DFT results

| Compound | Symmetry | Functional | Result | experimental value |
|---|---|---|---|---|
| Sc₆NiSe₂ | P-62m | DFT-r2SCAN | V_zz(Ni) 8.10 ×10²¹ V/m²; EFG asymmetry (Ni) 0.00; Ni quadrupolar coupling magnitude 31.7 MHz; highest Ni NQR frequency 15.9 MHz; V_zz(Se) -6.00 ×10²¹ V/m²; EFG asymmetry (Se) 0.00 | - |
| K4YNp3S8 | R-3m | DFT-HSE06 | theoretical band gap E_g 1.45 eV | - |
| Ti₆IrP₂ | P-62m | DFT-r2SCAN | ρ × λ (worst axis) 32.2 ×10⁻¹⁶ Ω m² | - |
| Th₆AsP₂S₃ | C2/m | DFT-r2SCAN | avg. Bader vol. (Th) 23.1 Å3; avg. Bader vol. (As) 28.9 Å3; avg. Bader vol. (P) 27.0 Å3; avg. Bader vol. (S) 24.9 Å3 | - |
| CaTaAs₂ | R-3m | DFT-r2SCAN | Ta 5d PDOS per atom integrated over occupied states 3.9; band center ε_5d − E_F of occupied Ta states -3.13 eV; As 4s PDOS per atom integrated over occupied states 1.6; band center ε_4s − E_F of occupied As states -11.38 eV; As 4p PDOS per atom integrated over occupied states 4.1; band center ε_4p − E_F of occupied As states -3.35 eV | - |
| RbLi₂AsSe₄ | I-42m | r²SCAN+rVV10 | V_zz(Se) 51.9 ×10²¹ V/m²; EFG asymmetry (Se) 0.17 | - |
| C₄H₁₂Cl₉NW₃ | P-3m1 | r²SCAN+rVV10 | m_e* (DOS) 5.3 m_0; conduction band effective density of states N_c at 300 K 3.1e+20 cm⁻³; CB1–CB2 separation within the CBM spin channel 0.26 eV; hole density-of-states effective mass 21 m_0; N_v at 300 K 2.5e+21 cm⁻³; splitting between the top valence band and the next same-spin band 0.00 eV | - |
| SrRhIrAs₂ | I-4m2 | DFT-r2SCAN | free-carrier plasma frequency 4.31 eV; Fermi-surface rms average of v_F 5.92 ×10⁵ m/s; resistivity–mean free path product (ρλ) 16.3 ×10⁻¹⁶ Ω m²; lowest plasma frequency ω_p 4.18 eV; ω_p,max 4.54 eV; ρ × λ (best axis) 14.9 ×10⁻¹⁶ Ω m² | - |
| Y₂Ir₁₂P₇ | P-3 | DFT-r2SCAN | Y 4d PDOS per atom integrated over occupied states 2.2; band center ε_4d − E_F of occupied Y states -3.90 eV; Ir 5d PDOS per atom integrated over occupied states 7.9; band center ε_5d − E_F of occupied Ir states -3.85 eV; P 3p PDOS per atom integrated over occupied states 3.4; band center ε_3p − E_F of occupied P states -6.43 eV | - |
| Hf2SbSe6 | C2/m | r²SCAN+rVV10 | unscreened free-carrier plasma energy ħω_p 1.67 eV; lowest principal unscreened plasma frequency 0.77 eV; lowest plasmon excitation energy 18.90 eV; absorptance averaged over the solar spectrum in the opaque limit 68 %; visible light transmittance of a 10 nm film 51 %; bandwidth of hyperbolic dispersion 0.09 eV | - |
| CsCeZnS₃ | Cmcm | r²SCAN+rVV10 | Cs 5p PDOS per atom integrated over occupied states 6.0; mean energy of the filled cesium 5p states measured from the valence band edge -9.30 eV; Ce 5d PDOS per atom integrated over occupied states 1.8; Ce 4f PDOS per atom integrated over occupied states 1.3; mean energy of the filled cerium 4f states measured from the valence band edge -0.35 eV; Zn 3d PDOS per atom integrated over occupied states 10 | - |
| Pd₅Pt₂Cu | I4/mmm | DFT-r2SCAN | interband ε_2 at 3 eV 9.9; interband ε_2 at 5 eV 4.6 | - |
| RbPt₄O₈ | R-3m | DFT-r2SCAN | total magnetic moment per atom 0.08 μB per atom | - |
| La2Au4GaAl3 | P-4m2 | DFT-r2SCAN | heat of formation -0.81 eV per atom | - |
| K₅(AsO₄)F₂ | Amm2 | DFT-r2SCAN | mean Bader effective charge Q_B of K 0.86 e; mean Bader effective charge Q_B of As 2.75 e; mean Bader effective charge Q_B of O -1.33 e; mean Bader effective charge Q_B of F -0.87 e | - |
| SrTa₂O₆ | P-31m | DFT-HSE06 | theoretical minimum direct energy gap 6.06 eV; theoretical E_g (with SOC) 6.01 eV; theoretical min. direct gap (incl. SOC) 6.04 eV | SrTa2O6 (Pnma): band gap = 4.4 eV (powder, diffuse-reflection absorption spectroscopy); SrTa2O6 (orthorhombic, Pnma): band gap = 4.4 eV |
| NH₄MnCl₃ | P2₁/c | DFT-HSE06 | theoretical band gap E_g 5.34 eV | - |
| V6MnRu | Amm2 | DFT-r2SCAN | nearest-neighbour bond length d(V–Mn) 2.52 Å; shortest V–V bond length 2.52 Å; nearest-neighbour bond length d(V–Ru) 2.54 Å | - |
| CrNi₉In₂ | P4/mmm | DFT-r2SCAN | interband ε_2 at 3 eV 11; interband ε_2 at 5 eV 7.3 | - |
| L12 YPt3 | Pm-3m | DFT-r2SCAN | unscreened free-carrier plasma energy ħω_p 5.06 eV; lowest plasmon excitation energy 12.98 eV; absorptance averaged over the solar spectrum in the opaque limit 44 %; visible light transmittance of a 10 nm film 12 %; mean interband ε″ (800–2500 nm) 16 | - |
| RbLiPuCl₆ | P-31c | r²SCAN+rVV10 | Pu-projected spin moment magnitude from a calculation with spin-orbit coupling 3.66 Bohr magnetons; net spin moment μ_S from a spin-orbit calculation 3.84 μB per formula unit | - |
| Cs₂TlBiCl₆ | P2₁/c | r²SCAN+rVV10 | heat of formation -1.73 eV per atom | - |
| TlTa(PO₄)₂ | P-3m1 | DFT-r2SCAN | heat of formation -2.47 eV per atom | - |
| Y₄Ru₃Au | P4/mmm | DFT-r2SCAN | lightness in the CIE L*a*b* color space 74; a* -3; CIELAB b* (+ yellow, − blue) 5; chroma C* 6 | - |